Simulation summary

- Ge5Te6 (P-31c): HSE06 theoretical smallest direct band-gap energy Eg,dir 0.85 eV
- PbTe2 (I4/mcm): r²SCAN+rVV10 formation enthalpy -0.28 eV atom⁻¹
- 1T-S2Zr: r²SCAN+rVV10 mass per unit volume 3.76 g/cm3, formation energy ΔEcp relative to the most competing phases -55 meV atom⁻¹, cohesive energy per atom 5.84 eV atom⁻¹ [experimental value: density = 3.87 g/cm³ (hexagonal), cohesive energy = 5.98 eV per atom (heats of formation)]
- PtRu5 (Cmmm): r²SCAN formation enthalpy 0.06 eV atom⁻¹
- wurtz-stannite Ag2CdS4Si: G₀W₀@r²SCAN theoretical G0W0 band gap 2.40 eV [experimental value: band gap = 2.56 eV (powder, diffuse reflectance)]
- NbTe2 (P6_3/mmc): r²SCAN+rVV10 (remark: the magnetic order is undecided) net spin moment 0.30 μB/atom
- BiCl2NdO2 (P4mm): r²SCAN+rVV10 (remark: with most of the surface rearranged) elongation of the crystal's equilibrium form 1
- Cu3TaS4 (I-42m): r²SCAN V/N 18.7 Å³ per atom
- IrPbTb (P-62m), (11-21) surface plane: RPBE DFT-RPBE adsorption energy E_ads of H -0.521 eV, RPBE adsorption energy of CO -1.83 eV, RPBE ΔΔE_ads (H − CO) 1.31 eV
- Co3Ir (Pm-3m), (111) surface plane: r²SCAN DFT-r2SCAN H2O adsorption energy -0.43 eV, DFT-r2SCAN NH3 adsorption energy -0.92 eV, ΔEad(H2O) − ΔEad(NH3) from DFT with r²SCAN 0.484 eV
- BeHg3Te4 (I-42m): r²SCAN V/N 31.6 Å³ per atom
- HfN2Zn (P3m1): HSE06 theoretical smallest direct band-gap energy Eg,dir 3.69 eV, mass per unit volume 9.33 g/cm3, formation energy ΔEcp relative to the most competing phases -45 meV atom⁻¹